Calculations on SnB2O5 (C2) with HSE06 yield a computed least direct gap of 5.70 eV.
Calculations on Ag3NbSe4 (#215) with r2SCAN+rVV10 yield a net magnetic moment of 0.00 μB per atom.
Calculations on Mg(ClO4)2·4H2O (#12) with a hybrid's calculation of manganese's light (HSE06 ΔSCF on r2SCAN+U's structure, scaled to measurement) yield an energy of Mn²⁺'s emission of 1.40 eV.
With HSE06+D3, we obtain for Pb2LaO3I (P4/nmm) a computed band gap of 2.37 eV.
With r2SCAN+rVV10, we obtain for La2RuTl (#59) (treated as non-magnetic) a formation energy of -0.41 eV per atom.
With r2SCAN, we obtain for SnSe grown at 300 °C and anion share 1 with Ag and Pb doping concentrations of 10^18.52 and 10^18.4 cm⁻³ a log10 of the holes per cm³ of 19.38, an acceptor level of 0.000865 eV, a log10 of the solubility per cm³ of 19.04 and a supersaturation of -0.0660 eV.
With r2SCAN+rVV10, we obtain for MnBr2 (#164) a volume of 26.4 Å³ per atom.
Calculations on DyNiAl (P-62m) with r2SCAN yield a density of 7.71 g/cm³, an energy above competing phases of 7 meV/atom and a states at Fermi level of 0.77 per eV per atom.
With r2SCAN, we obtain for Pd8Ag2As (P4/mmm) a formation energy of -0.17 eV per atom.
Calculations on Mg-doped (10^19.9 cm⁻³) GaAs alloyed with 40% GaP and grown at 600 °C with an anion share of 0.4 with r2SCAN yield a log10 of the holes per cm³ of 19.77, a log10 of the compensating charge per cm³ of 18.84, a log10 of the solubility per cm³ of 18.35 and a supersaturation of 0.517 eV.
Calculations on GaN: GaN with 1 C, 1 Si and 2 H added, and 1 Ga removed, in charge state +2, structure fa6757 with PBEsol yield an energy from the start of -0.13 eV.
Calculations on an interstitial H atom (H_{i}) in johachidolite CaAlB3O7 with r2SCAN yield a binding energy of one added H atom of -2.69 eV, a volume that one added H atom takes up of 1.6 Å³ and a change of the cell's net moment with one H atom added of 1 μB.
Calculations on the (111) surface of GeNbS (P4/nmm) with r2SCAN+rVV10 yield a work function of 4.10 eV.
With r2SCAN+rVV10, we obtain for AgGaTeS (#9) a net magnetic moment of 0.00 μB per atom.
With HSE (33% exact exchange) defect energies in mass action, we obtain for sodium-doped SnSe with a dopant concentration of 10^20.4 cm⁻³, grown at 700 °C and anion share 1 a log10 of the holes per cm³ of 20.39, a log10 of the compensating charge per cm³ of 18.4, a log10 of the solubility per cm³ of 20.11 and a supersaturation of 0.135 eV.
With r2SCAN, we obtain for LaNi4Cu (P-6m2) a volume of 14.2 Å³ per atom.
With r2SCAN, we obtain for LaBi3O6 (#13) a formation energy of -1.89 eV per atom.
With r2SCAN+rVV10, we obtain for ordered NbSe0.5S1.5 (#6) an exfoliation energy of 22.0 meV/Å².
With r2SCAN+rVV10, we obtain for cubic perovskite SrZrO3 a computed band gap of 3.91 eV.
Calculations on Na2ZrO3 (#12) with r2SCAN yield a volume of 12.4 Å³ per atom.
With r2SCAN, we obtain for a (0001)-oriented surface of LiReN2 (#194) a surface energy of 1.20 J/m².
Calculations on B-type CoSi2/Si (Ni first, doping 2.5 × 10²⁰ cm⁻³) with PBE yield a work of separation of 2.36 J/m², a Fermi level's depth in the slab's own bands of 0.00 eV and a log10 of the p-type contact resistivity of -9.03 Ω cm².
With r2SCAN, we obtain for MgAu8 (P-62m) a formation energy of -0.12 eV per atom.
With r2SCAN, we obtain for Al2O3: the α-Al2O3(0001) surface with 1 C, 1 F, 1 O and 1 H added, structure 484248 an energy from the start of -8.62 eV.